Simulation summary

Task: estimate the HSE06@PBE result for In substituting for Pb (site 1 of 2) in Pb2WMoO8 [C2] (1 in 4).
Answer: theoretical widest gap near the Fermi level 1.771 eV, theoretical gap between filled and empty levels 0.935 eV, net spin moment of the cell 1 μB and largest spin moment on one atom 0.279 μB

Q: What does r2SCAN meta-GGA give for ZrSiC₂ [P6₃mc]?
A: The theoretical widest gap near the Fermi level is 1.103 eV and the theoretical gap between filled and empty levels is 1.103 eV.

Task: estimate the r2SCAN+rVV10 result for neutral interstitial lithium in Sb₂SeTe₂ [R3m] (35-atom supercell).
Answer: theoretical widest gap near the Fermi level 0.285 eV and theoretical gap between filled and empty levels 0.000 eV
Experimentally, undoped Sb2SeTe2 (alloy, R-3m) has a band gap of 0.42 eV (98 K, FTIR).

Q: What does PW91 give for a neutral H interstitial in GaAl5As6 [Cm] (36-atom cell)?
A: The theoretical widest gap near the Fermi level is 0.974 eV and the theoretical gap between filled and empty levels is 0.000 eV.

Task: estimate the RPBE result for InGa2N3 [I-4m2] (under +2% of biaxial strain in the (001) plane (on the ordered crystal's own axes)).
Answer: theoretical widest gap near the Fermi level 0.768 eV and theoretical gap between filled and empty levels 0.768 eV

Task: estimate the DFT (PBE) result for a neutral tellurium-site vacancy (site 4 of 4) in BiSbSeTe₂ [P1] (30-atom supercell).
Answer: theoretical widest gap near the Fermi level 0.226 eV and theoretical gap between filled and empty levels 0.226 eV

Task: estimate the r2SCAN meta-GGA result for In₆AlAs₇ (indium aluminum arsenide) [I4̄m2].
Answer: theoretical widest gap near the Fermi level 0.417 eV and theoretical gap between filled and empty levels 0.417 eV

Task: estimate the HSE06 hybrid DFT result for a neutral selenium-site vacancy (site 2 of 3) in WMoSSe₃ [P3m1] (24-atom supercell).
Answer: theoretical widest gap near the Fermi level 1.058 eV and theoretical gap between filled and empty levels 1.058 eV

Task: estimate the HSE06 hybrid DFT result for Mg2ZnO3 [P2/m].
Answer: theoretical widest gap near the Fermi level 4.537 eV and theoretical gap between filled and empty levels 4.537 eV

Q: What does PBE+D3 give for substitutional sulfur on the nitrogen site (site 1 of 8) in GeSi₅N₈ [Pm] (substitution level 1/16)?
A: The theoretical widest gap near the Fermi level is 1.629 eV and the theoretical gap between filled and empty levels is 0.228 eV.

Task: estimate the HSE03 result for a substitutional fluorine impurity in a sheet of C (+3.2% in-plane biaxial strain, 1 in 32 substituted) (remark: doubtful).
Answer: theoretical widest gap near the Fermi level 0.759 eV

Task: estimate the TPSS result for diamond cubic Si [Fd-3m].
Answer: theoretical widest gap near the Fermi level 0.737 eV and theoretical gap between filled and empty levels 0.737 eV
In the lab, Si (Fd-3m) shows a band gap of 1.11 eV (diamond, 298 K).

Task: estimate the B3LYP result for GaAlN2 [Pmc21].
Answer: theoretical widest gap near the Fermi level 4.876 eV and theoretical gap between filled and empty levels 4.876 eV

Task: estimate the PBE0@PBE result for W₃MoSe₇Te [P3m1].
Answer: theoretical widest gap near the Fermi level 1.892 eV and theoretical gap between filled and empty levels 1.892 eV

Task: estimate the DFT (PBE) result for a neutral selenium-site vacancy in WMoS₃Se [R3m] (24-atom supercell).
Answer: theoretical widest gap near the Fermi level 0.531 eV and theoretical gap between filled and empty levels 0.531 eV

Task: estimate the r2SCAN meta-GGA result for substitutional silicon on the aluminum site (site 3 of 3) in Al₇Te₁₀ (aluminum telluride) [R32] (substitution level 1/14).
Answer: theoretical widest gap near the Fermi level 1.038 eV and theoretical gap between filled and empty levels 0.360 eV

Q: What does PBE0@PBE give for K₂NaCl₃ (potassium sodium chloride) [P3̄m1]?
A: The theoretical widest gap near the Fermi level is 7.015 eV and the theoretical gap between filled and empty levels is 7.015 eV.

Task: estimate the DFT (PBEsol) result for Bi substituting for Mn in rutile MnF2 [P42/mnm] (1 in 8).
Answer: theoretical widest gap near the Fermi level 0.972 eV and theoretical gap between filled and empty levels 0.584 eV
In experiments on undoped MnF2 (rutile, P42/mnm), the band gap is 9.0 eV.

Q: What does PBE+D3 give for substitutional phosphorus on the selenium site in ZnSe (zinc selenide) [I4̄m2] (-1% biaxial strain in the (001) plane, 1/16 doping)?
A: The theoretical widest gap near the Fermi level is 1.179 eV and the theoretical gap between filled and empty levels is 0.000 eV.
Experiment gives undoped ZnSe (zincblende, F-43m) a band gap of 2.67 eV.

Task: estimate the DFT (PBE) result for LaYTa2O8 [P2].
Answer: theoretical widest gap near the Fermi level 3.946 eV and theoretical gap between filled and empty levels 3.946 eV

Q: What does GLLB-SC give for a neutral S vacancy (site 1 of 4) in W2MoS4Se2 [Cm] (27-atom cell)?
A: The theoretical widest gap near the Fermi level is 0.898 eV and the theoretical gap between filled and empty levels is 0.898 eV.

Q: What does HSE06@PBE give for Al₅BN₆ [R3]?
A: The theoretical widest gap near the Fermi level is 5.778 eV and the theoretical gap between filled and empty levels is 5.778 eV.

Q: What does HSE06 hybrid DFT give for substitutional zirconium on the scandium site in ScGa₂AlN₄ (scandium gallium aluminum nitride) [P3m1] (substitution level 1/4)?
A: The theoretical widest gap near the Fermi level is 3.090 eV and the theoretical gap between filled and empty levels is 0.000 eV.

Task: estimate the HSE06 hybrid DFT result for Zr substituting for Sc (site 1 of 2) in Na2LiSc3S6 [P2/m] (1 in 6).
Answer: theoretical widest gap near the Fermi level 0.613 eV and theoretical gap between filled and empty levels 0.000 eV